Computed values

## lutetium indium vanadium oxide (LuInV2O8) (I-4, #82)
DD-RSH-CAM results
computed band gap: 4.57 eV

## gadolinium silver oxide (GdAgO) (P4/nmm, #129)
PBEsol+U results
computed band gap: 0.00 eV

## Ba2MgSe2Cl2 (I4/mmm, #139)
evGW0@r2SCAN results
computed band gap: 3.66 eV

## RbLi2BiBr3Cl3 (P1, #1), +1% biaxial strain in the (100) plane, other dimensions held
HISS results
computed band gap: 4.80 eV

## Pd-Cu-In compound PdCu4In (Cmmm, #65)
DFT-LDA results
computed band gap: 0.00 eV

## ordered Zn0.5Hg0.5Se (Cm, #8), +1% uniaxial strain along [001]
LAK results
computed band gap: 0.67 eV

## ordered Sc0.5In0.5N (P3m1, #156)
DFT-LDA results
computed band gap: 1.66 eV

## Ge3SSeTe4 (P3m1), on the lattice of Hf3SSeTe4
rVV10 results
computed band gap: 0.00 eV

## 3R-molybdenum diselenide
optPBE-vdW results
computed band gap: 0.97 eV
experiment: MoSe2 (3-layer polytype, R3m): optical gap 1.51 eV (nanostructure, 2 layers, photoluminescence)

## Sr-Ag compound Sr2Ag (I4/mmm, #139), on the lattice of Ba2Ag
HSE06 hybrid DFT results
computed band gap: 0.00 eV

## Li2ZnBr4 (I-4)
HSE06 hybrid DFT results
computed band gap: 5.17 eV

## Ba-Cd-La compound BaCd4La (F-43m, #216), on the lattice of BaMg4La
HSE12 results
computed band gap: 0.00 eV